Calculated properties

Within MS-PBEl, ZrTaTi2V2Ru2 in P-4m2 is found to have an electronic DOS in a window of about ±0.4 eV centered on the Fermi energy of 0.793 states/eV per atom and a highest spin moment of any atom of 1.842 μ_B.
Within r2SCAN meta-GGA, ZnSnPbSe3 in I4mm, tetragonal (at 4 GPa) is found to have a V/N of 24 Å³/atom.
Ga5Al3Se5S3 in P3m1 (+0.75% uniaxial strain along [1-100]) was studied in HSE06+D3, where its average transverse strain equals -0.159 %.
WTiO5 in Amm2, orthorhombic was studied in LAK, where its electronic DOS in a window of about ±0.2 eV centered on the Fermi energy equals 0.077 states/eV per atom.
ordered Sn0.5Si0.5O2 in Cc, monoclinic ([001]–[010] shear strain: +3%) was studied in GLLB-SC, where its theoretical band-gap energy equals 6.1 eV.
Within DFT (PBEsol), USbTe in I4/mmm is found to have an electronic DOS in a window of about ±0.2 eV centered on the Fermi energy of 2.612 states/eV per atom, a degree of spin polarisation around EF of 88.88 %, a G_VRH of 39.04 GPa, an E_VRH of 99.64 GPa, a single-crystal elastic constant C11 of 121.8 GPa and a single-crystal elastic constant C12 of 78.58 GPa.
Mo4W2Nb in C2/m, monoclinic (at 8 GPa) was studied in DFT (PBEsol), where its electronic DOS in a window of about ±0.2 eV centered on the Fermi energy equals 0.487 states/eV per atom.
Ga3PdSr2 in Fmmm, orthorhombic was studied in r2SCAN meta-GGA, where its formation energy equals -0.6 eV per atom.
Within rMS-RPBEl, Ti4CaBa3O10 in I4/mmm, tetragonal (in the Ba3EuTi4O10 lattice) (remark: doubtful: the cells may be in different spin or electronic states, so their differences needn't come from the stated change) is found to have an electronic DOS in a window of about ±0.4 eV centered on the Fermi energy of 0.343 states/eV per atom.
Within DFT (PBEsol), In2Co3B2 in Cmmm, orthorhombic is found to have a formation energy of -0.1 eV per atom.
AlFe2RuC in P4/mmm, tetragonal (UUD spin structure) was studied in WC (remark: doubtful), where its total energy with respect to the ferromagnetically initialised state equals -0.408 meV per Fe atom.
Within PBEsol+DMFT, MnBAsO in Pmc21, orthorhombic is found to have a largest persistent d-electron local moment in the paramagnet of 4.453 μ_B and a maximum instantaneous local moment of a d shell of 4.518 μ_B.
NbTe2 (niobium(IV) telluride) in P-6m2, hexagonal was studied in r2SCAN+D3(BJ), where its V/N equals 27 Å³/atom. When NbTe2 (C2/m) is measured, the volume is 26.20 Å³/atom (diffraction).
Within DFT (PBEsol), Al2Cu3AgIr2 in R3m, rhombohedral is found to have a V/N of 13 Å³/atom.
SrIn2O4 (strontium indium oxide) in I4/mmm, tetragonal was studied in DSH, where its theoretical band-gap energy equals 3.1 eV. In experiments on SrIn2O4 (orthorhombic, Pnma), the band gap is 3.8 eV (powder, UV-vis diffuse reflectance).
Within MACE-MPA-0 (machine-learned potential), Sn2Cr3Se8 in C2/m is found to have a V/N of 24 Å³/atom.
Within DFT (PBEsol), LaPbPSe in R3m, rhombohedral is found to have a V/N of 28 Å³/atom.
Within DFT (PBEsol), Ni5Ge in C2/m, monoclinic is found to have a net spin moment of 0.1 μB per atom.
Within DFT (PBEsol), Zn3CdS2Se2 in Pmm2, orthorhombic is found to have a theoretical lowest direct band-gap energy E_dir of 1.148 eV.
Within SevenNet-0+D3(BJ) (machine-learned potential), C5H10F6N2O4Se2 in P21/c, monoclinic is found to have a V/N of 11 Å³/atom.
Within r2SCAN meta-GGA, CrTiSiC3 in P3m1 (on the lattice of WTiSiC3) is found to have a net spin moment of 0.3 μB per atom.
C5H4N2O3S2 in P-1, triclinic (at 2 GPa) was studied in r2SCAN-L, where its theoretical lowest direct band-gap energy E_dir equals 2.369 eV.
Within SevenNet-0 (machine-learned potential), FeB2 in P6/mmm is found to have a V/N of 7 Å³/atom. In experiments on FeB2 (P6/mmm), the volume is 8.12 Å³/atom (diffraction).
Pd2CaGeSi in P4/nmm, tetragonal was studied in rVV10, where its formation energy equals -0.7 eV per atom.
TiSHCl in R3m, rhombohedral was studied in optB86b-vdW, where its average electron effective mass equals 1.60 m_0.
Within vdW-DF-cx, RhLa2CaO6 in R-3, rhombohedral is found to have an electronic DOS in a window of about ±0.2 eV centered on the Fermi energy of 0.548 states/eV per atom, a degree of spin polarisation around EF of -79.54 % and a highest spin moment of any atom of 0.565 μ_B.
Within DFT (PBEsol), TlNi3Y2Ge4 in P-4m2, tetragonal (remark: without LO-TO splitting) is found to have an ω_max(Γ) of 297 cm⁻¹.
Within rev-vdW-DF2, Al5Rh2Ta in I4/mmm, tetragonal (at 6 GPa) is found to have an electronic DOS in a window of about ±0.2 eV centered on the Fermi energy of 0.161 states/eV per atom.
MgCa4Te5 in R-3m, rhombohedral was studied in PET-OMat-S+D3(BJ) (machine-learned potential), where its V/N equals 30 Å³/atom.
orthorhombic perovskite bismuth indate in Pna21, orthorhombic (-1.6% axial strain in the [010] direction) was studied in DFT (PBEsol), where its V/N equals 14 Å³/atom. In experiments on unstrained BiInO3 (Pna21), the volume is 13.99 Å³/atom (diffraction).
PtPdHf10 in C2/m, monoclinic was studied in r2SCAN+SOC, where its electronic DOS in a window of about ±0.4 eV centered on the Fermi energy equals 1.059 states/eV per atom.
Within PET-MAD-S 1.6 (machine-learned potential), Cs2La2Bi2S in I4/mmm is found to have a formation energy of -1.3 eV per atom.